Simulation summary

Calculations on In2GaAlSe6 (Cm) with SevenNet-0 (machine-learned potential) yield a lowest Γ-point phonon frequency excluding acoustic modes (imaginary reported as negative) of 34.80 cm^-1.
With Stillinger-Weber (force field), we obtain for an isolated sheet of WSSe (in-plane εxx = εyy = -1%) (remark: without LO-TO splitting) a highest phonon wavenumber at q = 0 (without LO–TO splitting) of 482 cm^-1.
Calculations on zincblende indium(III) antimonide (F-43m) ((001) plane strained biaxially by +1.5%) with PET-OMat-S (machine-learned potential) (remark: without LO-TO splitting) yield a highest phonon wavenumber at q = 0 (without LO–TO splitting) of 158 cm^-1. As measured, unstrained InSb (zinc blende, F-43m) has a highest zone-centre phonon of 180 cm⁻¹ (Raman spectroscopy).
With DFT (PBE), we obtain for SrTiO3 (Cmcm) (on the lattice of SrHfO3) a calculated electronic band gap of 1.55 eV. As measured, unstrained SrTiO3 (perovskite) has a band gap of 3.2 eV (indirect, approximate).